We ran r²SCAN on Cd1 Eu1 in Pnma and found that its volume is 32 Å³ per atom.

We ran vdW-DF3-opt1 on O2 Y3 in R-3m and found that its volume is 17 Å³ per atom.

We ran CHGNet 0.3.0 (machine-learned potential) on Ag1 Al1 Ge1 O4 in I-4 and found that its volume is 15 Å³ per atom.

We ran r2SCAN+D3(BJ) on In3Al3Se2Te4 in Cm and found that its volume is 32 Å³ per atom.

We ran r2SCAN+rVV10 on C₇H₈S in P2₁ (at 6 GPa) and found that its volume is 8 Å³ per atom.

We ran optPBE-vdW on Sb8S9 in R-3m (-2.4% uniaxial strain along [1-100]) and found that its volume is 26 Å³ per atom.

We ran HSE on Ag5 Cu3 in I4mm (-3% uniaxial strain along [100]) and found that its volume is 16 Å³ per atom.

We ran r²SCAN on Cs₂AgBiCl₆ double perovskite in Fm-3m and found that its volume is 32 Å³ per atom. Experiment gives it a volume of 31.43 Å³/atom (293 K, diffraction).

When Ba4 Se10 Zr3 in I4/mmm is calculated with GGA-PBEsol, the volume is 29 Å³ per atom.

When Ge1 Ni6 Sc4 Si1 in P-3m1 (-1.6% uniaxial strain along [11-20]) is calculated with MACE-MPA-0 (machine-learned potential), the volume is 14 Å³ per atom.

When Sn1 Te3 in P4/mmm is calculated with SCAN+rVV10, the volume is 31 Å³ per atom.

When Rb3TaSeTe3 in Cmc21 (Cm order with 40% unlike pairs) is calculated with r²SCAN, the volume is 42 Å³ per atom.

When In2 S3 in Cc is calculated with GGA-PBEsol, the volume is 25 Å³ per atom. Experiment gives In2 S3 (R-3c) a volume of 21.83 Å³/atom (diffraction).

We ran r2SCAN+D3(BJ) on S7 Ta1 Te1 W3 in P3m1 and found that its volume is 19 Å³ per atom.

We ran rev-vdW-DF2 on C2Cl4N3P in Cmcm (-0.5% biaxial strain in the (001) plane) and found that its volume is 19 Å³ per atom.

We ran GGA-PBEsol on Al1 Rh6 Zr1 in P4/mmm (+2% biaxial strain in the (001) plane) and found that its volume is 14 Å³ per atom.